| formula | space group | system | functional | volume [Å³ per atom] | experiment |
|---|---|---|---|---|---|
| cubic AuSn2 | Fm-3m, cubic | - | SevenNet-l3i5 (machine-learned potential) | 26 | AuSn2 (Pbca): volume 23.88 Å³/atom (diffraction) |
| monoclinic BaSrCaMg | Pm, monoclinic | 2/2 superlattice | OFR2 | 44 | - |
| hexagonal Ti4AlGaO2 | P-6m2, hexagonal | 1/1 superlattice | SevenNet-0 (machine-learned potential) | 13 | - |
| AlGaSe3 | Pmm2 | 1 + 1 superlattice | r2SCAN+D4 | 25 | - |